Simulation summary

[PBE] Pd5In3 (Pbam): average volume per atom = 17.3 Å³/atom; vs measured: volume 16.35 Å³/atom (diffraction)
[LDA] ScCu2InO4 (#12): formation energy from the elements = -1.94 eV atom⁻¹
[rVV10] ZnGeN2 (P-6m2) (remark: without LO-TO splitting): highest phonon wavenumber at q = 0 (without LO–TO splitting) = 613 cm^-1; vs measured: ZnGeN2 (Pna21): highest zone-centre phonon 785.9 cm⁻¹ (single crystal, polarized micro-Raman)
[PET-OMat-S (machine-learned potential)] galena (lead sulphide), -0.75% (001) biaxial strain: min. optical phonon freq. at Γ (imag. as negative) = 39.56 cm^-1
[PBEsol] Na2TaNbO6 (#25): calculated VBM–CBM gap = 1.99 eV
[PBE] Ba2BiNbO6 (#123): lattice parameter a = 4.324 Å, cell parameter along the c axis = 8.645 Å, mass per unit volume = 6.908 g/cm3, avg. NN distance r_NN = 2.265 Å, shortest center-to-vertex distance in the Nb coordination polyhedron = 1.923 Å, maximum first-shell Nb–neighbour separation r_max = 2.162 Å
[SCAN] YReOs2Si2 (#65) (remark: doubtful): density of states within about 0.2 eV of the Fermi energy = 0.667 states/eV per atom
[PBE] Ga2CS (#160): m_e* = 0.32 m0
[MS2] MnGa2SnO6 (#187): net spin moment = 0.40 μ_B/atom
[PBEsol] Ni4TiGeO8 (#216), +2.25% biaxial strain in (111), no Poisson relaxation: max. atomic spin moment m_s = 1.528 Bohr magnetons, mean in-plane normal stress in the tension-positive convention = 9.251 GPa
[MACE-MPA-0 (machine-learned potential)] Sr2ZrTiO6 (#225): average volume per atom = 13.5 Å³/atom
[MACE-MPA-0 (machine-learned potential)] CoPdNi (#156), +1.5% (11-20) biaxial strain: average volume per atom = 12.9 Å³/atom
[MACE-MPA-0+D3(BJ) (machine-learned potential)] antimonselite (antimony(III) selenide), +2% (100) biaxial strain: E_strain = 3.905 meV per atom, mean in-plane normal stress in the tension-positive convention = 1.118 GPa
[PBE+U] NaMnGe3O8 (#2): formation energy from the elements = -2.05 eV atom⁻¹
[PBEsol] NbMnPb2Si2 (#12): density of states within about 0.2 eV of the Fermi energy = 0.614 states/eV per atom, spin polarisation in the vicinity of the Fermi level = -22.83 %, max. atomic spin moment m_s = 3.412 Bohr magnetons
[PBE] Mg6SnZnSe8 (C2/m), -1% biaxial strain in the (001) plane: E_strain = 1.640 meV per atom, mean in-plane normal stress in the tension-positive convention = -1.211 GPa
[PBEsol] CaMg2PBi (#156), +3.6% (11-20) biaxial strain (remark: without LO-TO splitting): highest phonon wavenumber at q = 0 (without LO–TO splitting) = 275 cm^-1
[rev-vdW-DF2] In2PBr (#187): average volume per atom = 35.9 Å³/atom
[PBEsol] Mo3S4Te2, two-dimensional structure, +1.6% uniaxial strain along the shortest lattice vector, other dimensions fixed: avg. NN distance r_NN = 2.457 Å, height difference Δz between the highest and lowest atoms = 3.501 Å, shortest center-to-vertex distance in the Mo coordination polyhedron = 2.372 Å, maximum first-shell Mo–neighbour separation r_max = 2.702 Å
[PBEsol] SnSiC2 (#156), -2.25% (0001) biaxial strain: min. optical phonon freq. at Γ (imag. as negative) = 162.7 cm^-1
[HSE06@PBE] Ga2AlB3N6 (#38), under 6 GPa: calculated VBM–CBM gap = 3.53 eV
[r²SCAN] CsCl-type MgLi: mass per unit volume = 1.295 g/cm3, avg. NN distance r_NN = 2.963 Å, lattice parameter a = 3.422 Å, mean distance d_avg of the 8 nearest atoms from the Li site = 2.963 Å
[LAK] VNbO4 (#65): max. atomic spin moment m_s = 1.805 Bohr magnetons
[LDA] Ni3CuBi2 (#187), using the Ni3CuIn2 cell parameters: density of states within about 0.2 eV of the Fermi energy = 0.535 states/eV per atom